First-principles data

Within r2SCAN+U+rVV10 and HSE06, pyrochroite manganese dihydroxide is found to have a high-frequency relative permittivity of 2.99, an ionic part of the relative permittivity of 5.70, a refractive index n of 1.73, a linear birefringence of 0.062, a sub-gap reflectivity R of 0.071 and an electronic polarizability of 4.17 Å³ per formula unit. In experiments on it, the refractive index is 1.723 (pyrochroite, at 589 nm) and the size of the birefringence is 0.04 (at 589 nm, optically negative). Within r2SCAN+U and HSE06, the calcium cobalt fluoride CaCo2F6 [P-31m] is found to have a high-frequency relative permittivity of 2.19, an ionic part of the relative permittivity of 3.96, a refractive index n of 1.48, a linear birefringence of 0.044, a sub-gap reflectivity R of 0.038 and an electronic polarizability of 8.01 Å³ per formula unit. the gallium aluminum nitride GaAl2N3 [Cc] was studied in hybrid DFT (HSE06), where its high-frequency relative permittivity equals 4.50, its refractive index n equals 2.12, its linear birefringence equals 0.002, its sub-gap reflectivity R equals 0.129 and its electronic polarizability equals 8.28 Å³ per formula unit. In experiments on GaAl2N3 (alloy, P63mc), the refractive index is 2.176 (film, in the basal plane, prism coupling at 632.8 nm). Within hybrid DFT (HSE06), the bismuth aluminum bromide BiAlBr6 [P-1] is found to have a high-frequency relative permittivity of 3.78, a refractive index n of 1.94, a linear birefringence of 0.141, a sub-gap reflectivity R of 0.103 and an electronic polarizability of 29.9 Å³ per formula unit. Within hybrid DFT (HSE06), the barium molybdenum oxide Ba2MoO5 [P1] is found to have a high-frequency relative permittivity of 3.17, a refractive index n of 1.78, a linear birefringence of 0.050, a sub-gap reflectivity R of 0.079 and an electronic polarizability of 15.6 Å³ per formula unit. Within r2SCAN and r2SCAN+rVV10, InCl3 (indium trichloride) [C2/m] is found to have a high-frequency relative permittivity of 3.16, an ionic part of the relative permittivity of 2.73, a refractive index n of 1.78, a linear birefringence of 0.109, a sub-gap reflectivity R of 0.078 and an electronic polarizability of 10.5 Å³ per formula unit. Pd2OF3 [Pm] was studied in hybrid DFT (HSE06), where its high-frequency relative permittivity equals 7.41, its refractive index n equals 2.72, its linear birefringence equals 0.746, its sub-gap reflectivity R equals 0.214 and its electronic polarizability equals 12.6 Å³ per formula unit. the gadolinium molybdenum oxide GdMoO5 [P21/c] was studied in hybrid DFT (HSE06), where its high-frequency relative permittivity equals 3.48, its refractive index n equals 1.87, its linear birefringence equals 0.042, its sub-gap reflectivity R equals 0.091 and its electronic polarizability equals 11.2 Å³ per formula unit. the calcium titanium nitride CaTiN2 [P4/nmm] was studied in hybrid DFT (HSE06), where its high-frequency relative permittivity equals 6.59, its refractive index n equals 2.57, its linear birefringence equals 0.058, its sub-gap reflectivity R equals 0.193 and its electronic polarizability equals 8.35 Å³ per formula unit. Within DFT (r2SCAN), BaNb2O3(AsO4)2 [R-3m] (remark: has imaginary modes) is found to have a high-frequency relative permittivity of 3.93, a refractive index n of 1.98, a linear birefringence of 0.124, a sub-gap reflectivity R of 0.108, an electronic polarizability of 29.3 Å³ per formula unit and an ωLO,max of 1044 cm-1. Within DFT (r2SCAN), Ba2CePtO6 [Fm-3m] is found to have a high-frequency relative permittivity of 6.29, an ionic part of the relative permittivity of 14.6, a refractive index n of 2.51, a linear birefringence of 0.000, a sub-gap reflectivity R of 0.185 and an electronic polarizability of 22.9 Å³ per formula unit. Within hybrid DFT (HSE06), LiN3 (lithium azide) [C2/m] is found to have a high-frequency relative permittivity of 2.76, a refractive index n of 1.66, a linear birefringence of 0.541, a sub-gap reflectivity R of 0.062 and an electronic polarizability of 3.78 Å³ per formula unit. PbS2 (lead disulfide) [I4/mcm] was studied in hybrid DFT (HSE06), where its high-frequency relative permittivity equals 10.7, its refractive index n equals 3.27, its linear birefringence equals 0.152, its sub-gap reflectivity R equals 0.282 and its electronic polarizability equals 13.0 Å³ per formula unit. Within hybrid DFT (HSE06), eldfellite (sodium ferric sulfate) is found to have a high-frequency relative permittivity of 2.84, a refractive index n of 1.69, a linear birefringence of 0.118, a sub-gap reflectivity R of 0.065 and an electronic polarizability of 13.4 Å³ per formula unit. the zinc scandium fluoride ZnSc2F8 [C2/m] was studied in DFT (r2SCAN), where its high-frequency relative permittivity equals 2.48, its ionic part of the relative permittivity equals 6.31, its refractive index n equals 1.57, its linear birefringence equals 0.091, its sub-gap reflectivity R equals 0.050 and its electronic polarizability equals 10.5 Å³ per formula unit. CsH3PO3F [P21/c] was studied in hybrid DFT (HSE06), where its high-frequency relative permittivity equals 2.29, its refractive index n equals 1.51, its linear birefringence equals 0.042, its sub-gap reflectivity R equals 0.042 and its electronic polarizability equals 8.60 Å³ per formula unit. the magnesium hafnium titanium nitride Mg3Hf2TiN6 [C2/m] was studied in DFT (r2SCAN) (remark: has imaginary modes), where its high-frequency relative permittivity equals 8.15, its refractive index n equals 2.85, its linear birefringence equals 0.528, its sub-gap reflectivity R equals 0.231, its electronic polarizability equals 21.7 Å³ per formula unit and its ωLO,max equals 709 cm-1. Within hybrid DFT (HSE06), the barium tantalum fluoride BaTaF7 [Pa-3] is found to have a high-frequency relative permittivity of 2.43, a refractive index n of 1.56, a linear birefringence of 0.000, a sub-gap reflectivity R of 0.048 and an electronic polarizability of 9.36 Å³ per formula unit. the neodymium chromium sulfide NdCrS3 [Pnma] was studied in r2SCAN and PBEsol+U, where its high-frequency relative permittivity equals 12.0, its ionic part of the relative permittivity equals 9.00, its refractive index n equals 3.47, its linear birefringence equals 0.361, its sub-gap reflectivity R equals 0.305 and its electronic polarizability equals 18.0 Å³ per formula unit. Within hybrid DFT (HSE06), kyanite (Al2SiO5) [P-1] is found to have a high-frequency relative permittivity of 2.89, a refractive index n of 1.70, a linear birefringence of 0.015, a sub-gap reflectivity R of 0.067 and an electronic polarizability of 6.78 Å³ per formula unit. In experiments on Al2SiO5 (P-1), the refractive index is 1.72 (kyanite, at 589 nm) and the size of the birefringence is 0.016 (kyanite, single crystal, at 589 nm, maximum birefringence). LiY3Si2O8F2 [C2/c] was studied in hybrid DFT (HSE06), where its high-frequency relative permittivity equals 2.99, its refractive index n equals 1.73, its linear birefringence equals 0.033, its sub-gap reflectivity R equals 0.072 and its electronic polarizability equals 18.0 Å³ per formula unit. Within DFT (r2SCAN), ZnGa2Se2S2 [C2] is found to have a high-frequency relative permittivity of 6.11, an ionic part of the relative permittivity of 3.11, a refractive index n of 2.47, a linear birefringence of 0.012, a sub-gap reflectivity R of 0.180 and an electronic polarizability of 23.8 Å³ per formula unit. Within hybrid DFT (HSE06), SrPdIrO6 [P-31c] is found to have a high-frequency relative permittivity of 6.76, a refractive index n of 2.60, a linear birefringence of 0.952, a sub-gap reflectivity R of 0.198 and an electronic polarizability of 19.7 Å³ per formula unit. WO2(TeO3) [Cc] was studied in DFT (r2SCAN), where its high-frequency relative permittivity equals 5.07, its ionic part of the relative permittivity equals 13.8, its refractive index n equals 2.25, its linear birefringence equals 0.208, its sub-gap reflectivity R equals 0.148 and its electronic polarizability equals 13.6 Å³ per formula unit.